Computed values

When CaZrO3 (space group R-3c) (on the lattice of SrZrO3) is calculated with r²SCAN, the ⟨dNN⟩ is 2.178 angstrom and the mean distance between the calcium site and the 3 closest atoms is 2.374 angstrom.

We ran r2SCAN+rVV10 on AgPdSc2 (space group P4/mmm) and found that its heat of formation is -0.60 eV/atom.

We ran r²SCAN on Sr4BrCl7 (space group Pm) and found that its calculated energy gap is 5.83 eV.

We ran mBEEF on Rh2NiAl3 (space group P4/mmm) and found that its mean atomic volume is 12.6 Å3/atom.

We ran r²SCAN on In4As2NP (space group Cm) (uniaxial [001] strain of +2%) and found that its largest As–ligand distance in the first coordination shell is 2.721 angstrom and its strain averaged over the two transverse directions is -0.582 %.

When NaCuS (space group F-43m) is calculated with PET-MAD-S 1.6+D3(BJ) (machine-learned potential), the mean atomic volume is 17.0 Å3/atom.

When CsKLi2ZrTe4 (space group P2) is calculated with HSE06, the heat of formation is -1.18 eV/atom.

When ordered Sn0.125Ge0.75Si0.125 (space group P3m1) is calculated with LDA, the calculated energy gap is 0.00 eV.

We ran vdW-DF3-opt2 on PdMg2O4 (space group Cmmm) and found that its hole effective mass (harmonic mean over directions) is 1.921 mₑ.

When Sn5SiC6 (space group Cm) is calculated with HSE06, the density of states within about 0.4 eV of the Fermi energy is 0.051 states/eV per atom and the mixing energy relative to SiC and SnC in the Imm2 structure is 61.56 meV per atom.

We ran PET-OMat-S (machine-learned potential) on SnGe3S2Se2 (space group R3m) (biaxially strained by -1.5% in the (0001) plane) (remark: without LO-TO splitting) and found that its highest optical phonon frequency at Γ is 270 cm^-1.

When Ca2Sn2AsP (space group P4mm) is calculated with PET-MAD-S 1.6 (machine-learned potential) (remark: without LO-TO splitting), the highest optical phonon frequency at Γ is 340 cm^-1.

When HgNa2Se2 (space group I4/mmm) ((001)-plane biaxial strain: +1.6%, cell clamped out of plane) is calculated with MN15, the calculated Eg^dir is 3.645 eV.

We ran optB88-vdW on AlHfZr6 (space group P-6m2) and found that its lowest Γ-point phonon frequency excluding acoustic modes (imaginary reported as negative) is 69.54 cm^-1.

When Y5Ta2O12 (space group C2/m) is calculated with SevenNet-l3i5 (machine-learned potential), the bulk modulus is 150 GPa.

When Al2PdCuSc2 (space group C2/m) is calculated with SevenNet-0 (machine-learned potential), the heat of formation is -0.66 eV/atom.

We ran SCAN on SiGe3S4Se4 (space group P1) (remark: doubtful: it includes the strain energy of another functional's geometry) and found that its mixing energy relative to SiSSe and GeSSe in the P21/c structure is 0.029 meV per atom.

When Ta2ZrTiN4 (space group Pmm2) is calculated with r2SCAN+rVV10, the heat of formation is -1.62 eV/atom.

When Ti2RuCu (space group Fm-3m) is calculated with BEEF-vdW (remark: without LO-TO splitting), the highest optical phonon frequency at Γ is 243 cm^-1.

When LaCuO3 (space group R-3c) is calculated with vdW-DF, the heat of formation is -2.16 eV/atom.

In experiments on WN (P-6m2), the volume is 10.23 Å³/atom (diffraction). When WN (space group Pnma) is calculated with PET-OMat-S (machine-learned potential), the mean atomic volume is 10.3 Å3/atom.

When AlLiNa2I4 (space group I4/mmm) is calculated with WC (remark: without LO-TO splitting), the highest optical phonon frequency at Γ is 218 cm^-1.

When In2NP (space group P3m1) (+1.5% biaxial strain in the (0001) plane) is calculated with HSE06, the strain energy is 4.495 meV per atom and the average in-plane stress (tensile positive) is 2.326 GPa.

When Ti5Pt3 (space group P4/mmm) is calculated with PBEsol, the C33 is 234.3 GPa, the C44 is 78.24 GPa and the Voigt-Reuss-Hill Poisson ratio ν_VRH is 0.376.